Computed values

DFT (LDA) predicts that Ga4Cl7 (R-3m) has an orientationally averaged effective hole mass (harmonic average) of 2.411 m₀.

optB88-vdW predicts that Zr₃TiS₅Se₃ (P3m1) (remark: doubtful: it includes the strain energy of another functional's geometry) has a formation energy from the elements of -1.6 eV atom⁻¹.

PET-OMat-S (machine-learned potential) predicts that InAuSb₂ (R3m) has an atomic volume of 33 Å³ per atom.

DFT-HSE06 gives a two-dimensional crystal of ordered Ga₂Se₁.₅Te₁.₅ (remark: doubtful) an electron affinity (EA) of 4.1 eV.

DFT-PBE predicts that IrCoNi₂Si₈ (R3m) (at 6 GPa) has a calculated energy band gap of 0.0 eV.

DFT-PBE gives Co₃Ni₄Ag (P2/m) (on the lattice of Co3Ni4Cu) a density of states N(E) averaged over approximately EF ± 0.2 eV of 1.196 states/eV per atom, a spin polarization P close to the Fermi level of -74.26 % and a maximum local spin moment of 1.780 μB.

Measurements on BaTiO3 (P4mm) find an electronic permittivity of 5.76 (approximate, square of visible refractive index 2.4), a refractive index of 2.4 (perovskite) and a size of the birefringence of 0.07 (single crystal). DFT-PBE gives tetragonal BaTiO₃ (P4mm) a lowest optical-branch frequency at the BZ center (negative for an imaginary mode) of -131.3 1/cm, a mean electronic dielectric constant ε∞ of 5.824, a mean long-wavelength refractive index of 2.413 and an extraordinary minus ordinary refractive index of -0.223.

DFT-PBEsol predicts that YPtBi (F4̄3m) has an atomic volume of 24 Å³ per atom.

DFT-PBEsol predicts that Cd₂MnS₃ (Imm2) (+1.5% uniaxial strain along [010]) has a maximum first-shell bond length around sulfur of 2.526 Å and an average transverse strain of -0.566 %.

Stillinger-Weber (force field) predicts that ordered HgS₀.₈Se₀.₂ (Imm2) has a bulk modulus of 65 GPa.

MACE-MPA-0 (machine-learned potential) gives a two-dimensional crystal of HfZrNbSe₆ a formation energy from the elements of -1.1 eV atom⁻¹.

LAK gives PdCoOS (R3m) (-2% biaxial strain in the (11-20) plane) a ⟨vF⟩ of 5.568 10⁵ m/s, a ΔE vs. the undeformed cell of 11.80 meV per atom and an average in-plane stress (σxx + σyy)/2 (tensile > 0) of -6.989 GPa.

PBE0@PBE predicts that Mg3ZnO4 (C2/m) has a calculated smallest valence-to-conduction band gap at the same k-point of 6.241 eV.

DFT-PBEsol gives wolframite-type ScTaO4 (P2/c) (-4.5% biaxial strain in the (001) plane) a cell length a of 4.582 Å, a lattice parameter b of 5.415 Å, a lattice parameter c of 5.287 Å, a crystallographic density Dx of 7.347 g/cc, an avg. NN distance rNN of 1.935 Å and a shortest Sc nearest-neighbour distance of 2.036 Å.

DFT-PBE gives WSiC₂ (P6₃mc) a cell length a of 3.106 Å, a lattice parameter c of 11.28 Å, a crystallographic density Dx of 8.318 g/cc, an avg. NN distance rNN of 1.943 Å, a shortest W nearest-neighbour distance of 2.044 Å and a maximum first-shell bond length around tungsten of 2.123 Å.

In experiments on Cd0.25Zn0.75O (alloy, P63mc), the band gap is 2.46 eV (film, near-band-edge luminescence). DFT-PBEsol predicts that ordered Cd₀.₂₅Zn₀.₇₅O (P3m1) (on the lattice of MgZn3O4) (remark: doubtful: the gap is so narrow that the bands may be crossed or inverted) has a calculated smallest valence-to-conduction band gap at the same k-point of 0.115 eV.

PBE+D3(BJ) gives MoReS3Se (P3m1) (+1.5% biaxial strain in the (0001) plane) an atomic volume of 18 Å³ per atom.

mBJ gives H2CdTiO4 (Pm) an orientationally averaged effective hole mass (harmonic average) of 1.348 m₀.

DFT-PBE predicts that WSe₃ (P4/nmm) has a density of states N(E) averaged over approximately EF ± 0.2 eV of 0.325 states/eV per atom.

DFT-PBEsol predicts that GaAl₃As₃Sb (Pmm2) has a cell length a of 4.104 Å, a lattice parameter b of 4.106 Å, a lattice parameter c of 11.58 Å, a crystallographic density Dx of 4.231 g/cc and an avg. NN distance rNN of 2.494 Å.

When unstrained HfSiO4 (I41/amd) is measured, the highest zone-centre phonon is 1022 cm⁻¹ (powder, Raman spectroscopy). PET-OMAD-S (machine-learned potential) predicts that HfSiO₄ (Cmmm) (-2% biaxial strain in the (001) plane) (remark: without LO-TO splitting) has a top zone-centre optical mode of 892 1/cm.

When Ba3MnSb2O9 (C2/c) is measured, the ordered moment is 4.08 μB (for Mn, 2.3 K, powder neutron diffraction). DFT-r2SCAN predicts that Ba₃MnSb₂O₉ (C2/c) has a maximum local spin moment of 4.510 μB.

DFT-PBEsol predicts that ThPdSn (F4̄3m) has an atomic volume of 25 Å³ per atom.

DFT-PBEsol gives BaLaFe2O6 (Fm-3m) (-3% uniaxial strain along [111], other dimensions held) a net spin moment of 0.6 μB per atom.

DFT-PBEsol predicts that Na2TaNbO6 (R3) (+1.5% shear strain between [1-100] and [0001]) (remark: doubtful: the k-points may have missed a band edge, or a crossing of bands) has a CBM effective mass of 2.76 m₀.

r2SCAN+rVV10 predicts that W₂SnMoSe₄Te₄ (Cm) has a calculated energy band gap of 0.0 eV.

PBE+D3(BJ) gives InGaSSe (Pm) (+0.75% uniaxial strain along [100]) an orientationally averaged effective hole mass (harmonic average) of 0.232 m₀, a ΔE vs. the undeformed cell of 0.290 meV per atom and a uniaxial stress σ (positive in tension) of 0.541 GPa.

When unstrained MnS (α, Fm-3m) is measured, the ordered moment is 5 μB (for Mn, 4.2 K). DFT (LDA) predicts that MnS (P6₃/mmc) (on the lattice of MnSe) has a maximum local spin moment of 4.388 μB.

DFT-PBEsol predicts that VTaO₄ (I4̄m2) (spins ferromagnetic) has a formation energy from the elements of -2.6 eV atom⁻¹.

r2SCAN+D3(BJ) predicts that In₆Ga₂Te₃Se₅ (Pm) has a cell length a of 7.053 Å, a lattice parameter b of 4.060 Å, a lattice parameter c of 17.17 Å, a crystallographic density Dx of 5.424 g/cc, an avg. NN distance rNN of 2.633 Å and a conventional unit cell angle β of 90.05 °.

In the lab, Cd5SeTe4 (alloy, F-43m) shows a band gap of 1.43 eV (photoluminescence). DFT-PBE gives Cd5SeTe4 (R3m) a calculated energy band gap of 0.3 eV.

When Pd (Fm-3m) is measured, the volume is 14.75 Å³/atom (diffraction). DFT-PBEsol predicts that Pd has an atomic volume of 15 Å³ per atom.